First-principles data

MgInNO in Pmc2_1, #26; r2SCAN; calculated minimum vertical band gap: 0.984 eV
PtS in P42/mmc, -1% uniaxial strain along [100]; GW (G₀W₀@r²SCAN); calculated minimum vertical band gap: 1.463 eV [experiment: unstrained PtS (P42/mmc): optical gap 0.8 eV (298 K)]
ordered Ge0.5Si0.5O2 in Cmmm, #65, +1.6% (010) biaxial strain; WC; strain energy: 10.12 meV atom⁻¹; mean biaxial stress (tension positive): 11.65 GPa
Cd7S5Te2 in R3m, #160; PET-MAD-S 1.6 (machine-learned potential); shear modulus (VRH average): 15.77 GPa; isotropic Young's modulus in the Voigt–Reuss–Hill (VRH) scheme: 42.96 GPa; elastic stiffness c11: 78.20 GPa; elastic stiffness c12: 41.41 GPa; elastic stiffness c13: 36.22 GPa; elastic stiffness c33: 84.44 GPa
face-centered cubic Au, ε_[001] = -1.5%, uniaxial; OFR2 (remark: doubtful: the k-mesh, or the interpolation on it, may be too coarse); mean atomic volume: 17.2 Å^3/atom [experiment: unstrained Au (Fm-3m): volume 16.96 Å³/atom (diffraction)]
cubic BAs in F-43m, #216; HSE06; calculated energy band gap: 1.86 eV [experiment: band gap 1.82 eV (cubic (zinc blende), single crystal, 300 K, UV-visible absorption)]
L12 CrNi3 in Pm-3m, #221; WC; density of states N(E) averaged over approximately E_F ± 0.2 eV: 1.225 states/eV per atom; mean Fermi velocity ⟨v_F⟩: 1.891 10⁵ m/s; spin polarization around the Fermi energy: 71.28 %; largest on-site spin moment: 2.158 μB
Ag2LiRhH6 in Fm-3m, #225; HISS; calculated energy band gap: 3.62 eV
ZrZn2 in P6_3/mmc, #194; vdW-DF3-opt2; mean atomic volume: 16.7 Å^3/atom [experiment: ZrZn2 (Fd-3m): volume 16.86 Å³/atom (diffraction)]
ordered CaS0.8Se0.2 in C2/m, #12; PBEsol (remark: without LO-TO splitting); highest-frequency Γ mode without LO–TO splitting: 276 cm^-1
LaNiPtGa in R3m, #160; rev-vdW-DF2 (remark: doubtful); mean Fermi velocity ⟨v_F⟩: 4.577 10⁵ m/s
Y2CuTe in R3m, #160; r2SCAN; density of states N(E) averaged over approximately E_F ± 0.2 eV: 0.743 states/eV per atom; mean Fermi velocity ⟨v_F⟩: 2.940 10⁵ m/s; isotropically averaged Drude plasma energy: 3.000 eV; free-carrier plasma energy in the ab plane: 2.825 eV; c-axis Drude plasma frequency: 3.322 eV; directionally averaged resistivity–mean free path product: 19.49 10⁻¹⁶ Ω m²
LaInS2 in R-3m, #166; HSE06; electron band mass: 1.15 m0
Sr4Ag in Pm-3m, #221; HSE06; bulk modulus B_0: 15 GPa
Na3YO3 in Pm-3m; r2SCAN; mean atomic volume: 14.3 Å^3/atom
Ti3Co4Zn in R-3m, #166; LDA; density of states N(E) averaged over approximately E_F ± 0.2 eV: 0.959 states/eV per atom; spin polarization around the Fermi energy: 13.43 %; largest on-site spin moment: 0.357 μB